At the HSE06 level, AlIn$_2$Zr in I$\bar{4}$m2, tetragonal shows a bulk modulus B$_0$ of 93 GPa.
At the PET-OMat-S (machine-learned potential) level, Ag$_2$ScY in Fm$\bar{3}$m, cubic shows a ΔE$_f$ of -0.30 eV per atom.
According to r²SCAN, cadmium silicon arsenide in P$\bar{4}$m2, tetragonal (remark: without LO-TO splitting) has a top zone-centre optical mode of 422 cm⁻¹.
At the PBEsol level, ordered In$_{0.75}$Ga$_{0.25}$N in I$\bar{4}$2m, tetragonal (+3% equibiaxial strain in (001), other strain components zero) shows an E$_{strain}$ of 23.56 meV per atom and an average in-plane stress (tensile positive) of 8.287 GPa.
According to PET-OMAD-S (machine-learned potential), Nb2Zn in P4/nmm has a lowest optical-branch frequency at the BZ center (negative for an imaginary mode) of 51.44 cm⁻¹.
According to GW (G0W0@r2SCAN), La2S3 in R-3c has a computed VBM–CBM gap of 4.22 eV. Measurements on La2S3 (phase not stated) find a band gap of 2.91 eV.
According to LAK, CsAcTeSe in R3m has an electron band mass of 0.59 m_e.
According to SCAN+rVV10, AgCdScY in P4mm, tetragonal has a DOS near E$_F$ (about ±0.2 eV) of 0.657 states/eV per atom and a mean carrier speed at the Fermi energy of 4.301 10⁵ m/s.
At the r2SCAN+D3(BJ)-ATM+SOC level, As$_3$Ga$_6$P$_2$Sb in P$\bar{4}$m2, tetragonal (constrained to the In$_6$P$_2$As$_3$Sb lattice) shows a computed VBM–CBM gap of 0.00 eV.
At the HSE06+D3(BJ) level, 2H-tantalum disulfide (uniaxially strained by -1.5% along [11$\bar{2}$0]) shows an average volume per atom of 17.8 Å^3/atom. Measurements on unstrained TaS2 (P63/mmc) find a volume of 19.18 Å³/atom (diffraction).
At the r²SCAN level, ordered Mg$_2$Ta$_{0.5}$Nb$_{0.5}$N$_3$ in C2, monoclinic shows a relative permittivity ε$_r$ (electronic contribution, averaged over directions) of 7.830 and a long-wavelength refractive index n$_∞$ averaged over polarisation directions of 2.798.
According to PBEsol, CuInSTe in I212121 has a bulk modulus B$_0$ of 61 GPa.
At the BEEF-vdW level, AlCu in Cmme, orthorhombic shows an average volume per atom of 13.8 Å^3/atom. When AlCu (C2/m) is measured, the volume is 14.03 Å³/atom (diffraction).
According to r²SCAN, Ba$_2$Cu$_2$HfSSe$_4$ in Cm, monoclinic has a ΔE$_f$ of -1.53 eV per atom.
According to LDA, Cl$_5$FO$_2$W$_2$ in C2/m, monoclinic (remark: doubtful: it includes the strain energy of another functional's geometry) has a formation energy referenced to the Cmcm phases of WOF$_3$ and WOCl$_3$ of -30.32 meV per atom.
According to r²SCAN, low-pressure magnesium boron nitride (under biaxial strain of +1.5% in the (0001) plane) has an E$_{strain}$ of 3.753 meV per atom and an average in-plane stress (tensile positive) of 3.146 GPa.